DFT results

1. BC8 carbon, (110) biaxial strain, ε = -2.4%: DFT-PBEsol directional harmonic mean hole mass ⟨1/m$_{h}$*⟩⁻¹ 0.486 m_0, strain energy 24.81 meV/atom, direction-averaged in-plane stress σ$_{ip}$ (positive for tension) -31.19 GPa [measured: unstrained C (diamond, Fd-3m): hole mass 0.75 m_e (300 K, density-of-states)]
2. CoNiTi2O6 (R3): DFT-r2SCAN (remark: not the ground state) atomic volume 10 Å³ per atom
3. SrAgPO$_{4}$ (Cmcm), lattice parameters set to CaAgPO$_{4}$ values: DFT-PBEsol computed E$_{g}$^dir 2.937 eV
4. half-Heusler LiMgP (F$\bar{4}$3m), -0.5% uniaxial strain parallel to [110]: DFT-PBEsol strain energy 0.165 meV/atom, uniaxial tensile stress (negative in compression) -0.523 GPa
5. Cu4Zn4AsP3 (P-43m), -1.5% biaxial strain in the (001) plane: PET-OMAD-S (machine-learned potential) strain energy 1.405 meV/atom, direction-averaged in-plane stress σ$_{ip}$ (positive for tension) -1.007 GPa
6. HfZrTi$_{2}$O$_{8}$ (Pmm2): DFT-PBEsol ΔH$_{f}$ -3.2 eV per atom
7. IrCoNiSi6 (P3m1): DFT-PBE density of states within about 0.2 eV of the Fermi energy 0.230 states/eV per atom
8. Sr (Im-3m), +1.6% biaxial strain in the (001) plane: DFT-PBE density of states within about 0.2 eV of the Fermi energy 1.164 states/eV per atom
9. Ag$_{2}$Cu$_{2}$Al (I4mm), (001) biaxial strain, ε = -1.6%: SevenNet-0 (machine-learned potential) strain energy 0.740 meV/atom, direction-averaged in-plane stress σ$_{ip}$ (positive for tension) -0.487 GPa
10. ZrIr$_{3}$B$_{2}$ (P6/mmm): SevenNet-l3i5 (machine-learned potential) incompressibility 276 GPa
11. L10 VIr (P4/mmm): DFT-PBEsol density of states within about 0.2 eV of the Fermi energy 1.076 states/eV per atom, mean carrier speed at the Fermi energy 4.496 10⁵ m/s
12. SnMgSiGeN$_{4}$ (Cm), (001) biaxial strain, ε = +1%: PET-OMAD-S (machine-learned potential) strain energy 2.050 meV/atom, direction-averaged in-plane stress σ$_{ip}$ (positive for tension) 2.426 GPa
13. Ge$_{3}$Si (P3m1): AM05 computed energy band gap 0.2 eV
14. Cd$_{3}$SeTe$_{2}$ (C222), (100) biaxial strain, ε = -4.5%: DFT (LDA) atomic volume 27 Å³ per atom
15. In$_{2}$Ga$_{2}$SSe$_{3}$, nanosheet, in-plane ε$_{xx}$ = ε$_{yy}$ = +1.5%: HSE06@PBE computed energy band gap 2.3 eV
16. D022 niobium trialuminide, under 3 GPa: DFT-r2SCAN density of states within about 0.2 eV of the Fermi energy 0.112 states/eV per atom
17. Ca3SnI8 (P3m1): DFT-r2SCAN computed E$_{g}$^dir 2.534 eV
18. zinc-blende GaAs (F-43m): DFT-r2SCAN computed energy band gap 1.0 eV [measured: band gap 1.43 eV (zincblende)]
19. D023 Pd$_{3}$In, I4/mmm configuration 1 prior to optimization: DFT (LDA) (remark: doubtful) density of states within about 0.2 eV of the Fermi energy 0.367 states/eV per atom
20. stishovite (SiO2) (P42/mnm): DFT (LDA) (remark: without LO-TO splitting) highest Γ-point phonon frequency 944 cm⁻¹ [measured: highest zone-centre phonon 967 cm⁻¹ (rutile (stishovite), Raman scattering)]
21. potassium bromide (KBr) (Fm$\bar{3}$m), lattice parameters set to RbBr values: DFT-r2SCAN (remark: without LO-TO splitting) highest Γ-point phonon frequency 80 cm⁻¹ [measured: KBr (Fm-3m): highest zone-centre phonon 115 cm⁻¹ (film, far-infrared transmission)]
22. AlB$_{3}$N$_{2}$Sb$_{2}$ (Pmm2): optB88-vdW density of states within about 0.2 eV of the Fermi energy 0.094 states/eV per atom
23. fcc aluminium, under 4 GPa: DFT-PBE density of states within about 0.2 eV of the Fermi energy 0.373 states/eV per atom, mean carrier speed at the Fermi energy 14.73 10⁵ m/s
24. CdBe$_{4}$S$_{4}$Te (R3m): PET-OMat-S (machine-learned potential) G$_{VRH}$ 28.89 GPa, E$_{VRH}$ 74.32 GPa, elastic constant C$_{11}$ 133.1 GPa, elastic constant C$_{12}$ 54.12 GPa, elastic constant C$_{13}$ 12.52 GPa, elastic constant C$_{33}$ 109.4 GPa
25. MoWTe$_{4}$ (C2/m), -1.5% uniaxial strain parallel to [010]: rVV10 (remark: doubtful) directional harmonic mean hole mass ⟨1/m$_{h}$*⟩⁻¹ 0.638 m_0
26. HgZnSe$_{2}$ (P3m1): DFT-PBEsol (remark: doubtful) G$_{VRH}$ 18.07 GPa, E$_{VRH}$ 48.97 GPa, elastic constant C$_{11}$ 76.29 GPa, elastic constant C$_{12}$ 45.48 GPa, elastic constant C$_{13}$ 39.71 GPa, elastic constant C$_{33}$ 106.1 GPa
27. NbVTi$_{2}$Si$_{4}$ (Pmmm): DFT-r2SCAN ΔH$_{f}$ -0.4 eV per atom
28. HfTi2TaSi8 (Pm): SCAN density of states within about 0.4 eV of the Fermi energy 0.342 states/eV per atom
29. LiC (Immm): DFT-PBEsol G$_{VRH}$ 29.68 GPa, E$_{VRH}$ 72.77 GPa
30. Ge9Si (R3m), -1.5% biaxial strain in the (10-10) plane: PET-MAD-S 1.6 (machine-learned potential) strain energy 4.107 meV/atom, direction-averaged in-plane stress σ$_{ip}$ (positive for tension) -2.018 GPa
31. AlN (Fm-3m), -1% biaxial strain in the (111) plane: DFT-PBEsol unit-cell parameter a 4.020 Å, ρ 4.191 g cm⁻³, avg. NN distance r$_{NN}$ 2.010 Å, shortest Al nearest-neighbour distance 2.010 Å, longest center-to-vertex distance in the Al coordination polyhedron 2.010 Å, relative change in the (111) interplanar spacing 0.167 % [measured: unstrained AlN (Fm-3m): a = 4.045 Å (powder); unstrained AlN (P63mc): density 3.255 g/cm³ (ceramic, 98-99.8% purity)]
32. HfTiZr2S8 (C2/m): PET-MAD-S 1.6 (machine-learned potential) ΔH$_{f}$ -1.7 eV per atom